Computed values

crystal	symmetry	system	theory	remark	result	experiment
In4Ga2P5As	P3m1	-	DFT (r2SCAN)	-	lowest optical phonon at the zone centre (negative if imaginary) 35.51 cm⁻¹; mean lattice thermal conductivity at 300 K 23.08 W/(m K); lattice thermal conductivity across the c axis at 300 K 25.83 W/(m K); mean lattice thermal conductivity at 300 K with a single isotope of each element 23.30 W/(m K)	-
LaYMn2Ru2P4	C222	-	hybrid DFT (HSE06)	-	formation energy -0.75 eV/atom	-
Cd5STe4	Imm2	-	MACE-MPA-0 (machine-learned potential)	-	highest zone-centre vibration of the computed cell 241.6 cm⁻¹	-
Ti-Nb-V-Co compound Ti8NbVCo2	I4/mmm	+2% biaxial strain in the (001) plane	MACE-MPA-0 (machine-learned potential)	-	volume 15.6 Å³/atom	-
Au3AlGa2O6	C2/m	-	DFT (LDA)	doubtful: the gap is so narrow that the bands may be inverted	hole mass (harmonic mean over directions) 0.368 m_e	-
tantalum pentoxide (Ta2O5)	Cmmm	+3.6% shear strain between [100] and [010]	DFT (r2SCAN)	without LO-TO splitting	highest zone-center phonon frequency 860 cm-1	-
In7As6Sb	R3m	-	PET-OMAD-S+D3(BJ) (machine-learned potential)	-	bulk modulus 57 GPa	-
Hf-Pt compound HfPt7	Fm-3m	-	DFT (r2SCAN)	-	volume 15.7 Å³/atom	-
Na2GeCl4	Cmmm	-	HISS	doubtful	mean electron effective mass 0.70 m_e	-
Nb-V-Au compound NbV3Au2	P-1	-	DFT (r2SCAN)	-	density of states within about 0.4 eV of the Fermi level 0.926 states/eV per atom; highest zone-centre vibration of the computed cell 283.6 cm⁻¹	-
Y-Hg compound YHg2	P6/mmm	-	hybrid DFT (HSE06)	-	volume 24.1 Å³/atom	volume = 23.23 Å³/atom (diffraction)
cubic cadmium selenide	F-43m	-	PET-OMat-S (machine-learned potential)	-	mean lattice thermal conductivity at 300 K 10.20 W/(m K); mean lattice thermal conductivity at 300 K with a single isotope of each element 10.50 W/(m K)	CdSe (P63mc): thermal conductivity = 9 W/(m K) (295 K)